DFT results

[HSE06@PBE] WMoS2Te2 (Cm, monoclinic), ultrathin sheet, 2-layer slab: theoretical band gap = 1.6 eV
[AM05] Ni3Al4 (C2/m, monoclinic): theoretical band gap = 0.0 eV
[B3LYP] HfTiS4 (P-3m1, trigonal): theoretical band gap = 1.3 eV
[RPBE] KNaAu2 (P4/mmm), (110) surface, 8.0 Å film: theoretical band gap = 0.0 eV
[HSE06] 4H-tin(IV) sulfide (P6_3mc, hexagonal), ultrathin sheet, 2-layer slab: theoretical band gap = 2.3 eV [expt.: bulk SnS2 (4-layer polytype, P63mc): band gap = 2.22 eV (optical absorption)]
[HSE06@PBE] potassium iodide (KI), (001)-cut slab, thickness ≈ 11 Å, Rb substituted for the outermost K: theoretical band gap = 4.8 eV
[r2SCAN] Ca3H2I4 (I4/mmm), (100) surface, 4.5 Å film: theoretical band gap = 3.2 eV
[PBE0@PBE] barium hafnium sulfide (BaHfS3) (P3m1, trigonal): theoretical band gap = 3.1 eV
[HSE06@PBE] MgZnTe2 (P3m1), (11-20) surface, 11.0 Å film: theoretical band gap = 2.9 eV
[GW (G0W0@PBE)] chalcopyrite magnesium silicon phosphide: theoretical band gap = 2.0 eV [expt.: band gap = 2.34 eV (chalcopyrite, UV-vis-NIR transmittance)]
[PBEsol] (010)-oriented GaAlSe3 surface (Cm, monoclinic), 5.7 Å thick film: theoretical band gap = 0.9 eV
[r2SCAN] HfSSe (P3m1, trigonal), ultrathin sheet, 2-layer slab: theoretical band gap = 1.0 eV
[HSE06@PBE] (001)-oriented tetragonal barium peroxide surface, 6.9 Å thick film: theoretical band gap = 4.2 eV
[PBE] TaGeC2 (P6_3mc, hexagonal): theoretical band gap = 0.0 eV
[HSE06@PBE] Al5Ga3N8 (Cm, monoclinic): theoretical band gap = 4.4 eV
[HSE06@PBE] zinc telluride (ZnTe), (110) surface, 15.3 Å thick film: theoretical band gap = 2.3 eV [expt.: bulk ZnTe (F-43m): band gap = 2.28 eV (298 K)]